DFT results

Crystal, Space group, Case, expt., Functional, Remark, Result
monoclinic Mg6S2Se3Te, "Pm, #6", -, -, DFT (LDA), doubtful: it includes the strain energy of another functional's geometry, formation energy -1.18 eV per atom
cubic AgMo3, "Pm-3n, #223", at the lattice parameters of Mo3Ir, -, hybrid DFT (HSE06), -, density of states within about 0.2 eV of the Fermi level 0.560 states/eV per atom
tetragonal Sn4SSe2Te, "P4/mmm, #123", -, -, MACE-MPA-0 (machine-learned potential), -, volume 28.4 Å³ per atom
hexagonal FeMnGe, "P6_3/mmc, #194", at 9 GPa, -, DFT (r2SCAN), -, net magnetic moment 1.80 μB per atom
chalcopyrite copper indium sulfide, -, at 3 GPa, "CuInS2 (tetragonal, I-42d) at ambient pressure: band gap = 1.5 eV (direct)", hybrid DFT (HSE06), -, computed band gap 1.43 eV
orthorhombic Sn2Hg2AsSb3, "Fmm2, #42", -, -, hybrid DFT (HSE06), doubtful: it includes the strain energy of another functional's geometry, energy relative to the C2 order 17.51 meV/atom
hexagonal potassium ytterbium diselenide, "P6_3/mmc, #194", -, -, DFT-PBEsol, -, lattice constant a 4.074 Å; lattice constant c 15.15 Å; density 5.643 g/cm³; mean distance to the nearest neighbour 2.922 Å
RbBaP, F-43m, -, -, DFT-PBEsol, -, extinction coefficient at 193 nm 1.821
monoclinic MgCd5S5Se, "Cm, #8", -, -, DFT-PBEsol, -, mean electron effective mass 0.14 electron masses
monoclinic Co8Fe2Nb, "C2/m, #12", shear strain of +3.6% between the [010] and [100] directions, -, DFT-PBEsol, -, mean distance to the nearest neighbour 2.397 Å; shortest distance from Fe to its first shell of neighbours 2.387 Å; longest distance from Fe to its first shell of neighbours 2.567 Å
monoclinic Pt4Co3Fe2, "C2/m, #12", -, -, EAM (force field), -, volume 12.6 Å³ per atom
monoclinic SnGe4Si7, "Cm, #8", -, -, GW (G0W0 from PBE), doubtful, computed band gap 0.69 eV
monoclinic Ta2Te3, "C2/m, #12", "+1% biaxial strain parallel to (001), zero out-of-plane strain", -, r²SCAN+D3(BJ), -, mean distance to the nearest neighbour 2.802 Å; shortest distance from Te to its first shell of neighbours 2.773 Å; longest distance from Te to its first shell of neighbours 2.898 Å
trigonal Al3Ga3P4Sb2, "P3m1, #156", at the lattice parameters of Ga3Al3P4As2, -, PET-OMAD-S (machine-learned potential), -, shear modulus (Hill average) 31.39 GPa; Young's modulus (Hill average) 84.71 GPa; elastic constant C11 135.6 GPa; elastic constant C12 74.87 GPa; elastic constant C13 64.53 GPa; elastic constant C33 166.7 GPa
KRhSe2, R-3m, +1% uniaxial strain along [0001], -, MVS, -, hole mass (harmonic mean over directions) 1.308 m_e
BaPuO3, Pm-3m, -, BaPuO3 (Pnma): volume = 16.84 Å³/atom (diffraction), hybrid DFT (HSE06), -, volume 16.9 Å³ per atom